Simulation summary

HSE06 hybrid DFT run on Ba2Y2Li3Ag [I4mm] finished: aggregate compressional wave velocity V_P = 3.019 km/s, polycrystalline transverse sound velocity = 1.686 km/s, Debye temperature from elastic constants = 176.5 K
r2SCAN meta-GGA run on Mg2BeHgZn2TeS5 [P1] finished: E_f = -1.01 eV atom⁻¹
rVV10 run on 1T-tantalum disulfide finished: average volume per atom = 19.9 A^3/atom; vs measured: TaS2 (Fmm2): volume = 35.06 Å³/atom (diffraction)
DFT-LDA run on In3AlAs2Sb2 [P3m1], under 2 GPa pressure finished: average volume per atom = 28.2 A^3/atom
optPBE-vdW run on ZrMoTi2Si4 [Pm] finished: N(E) within ~0.2 eV of E_F = 0.633 states/eV per atom
HSE06 hybrid DFT run on SrMgC2O6 [R-3], -1% biaxial strain in the (0001) plane finished: theoretical min. direct gap = 7.298 eV
DFT (PBEsol) run on RbPtO6I [P312] finished: static relative permittivity = 7.3
HSE06 hybrid DFT run on BaSrGe2O6 [Fm-3m] finished: theoretical E_gap = 1.51 eV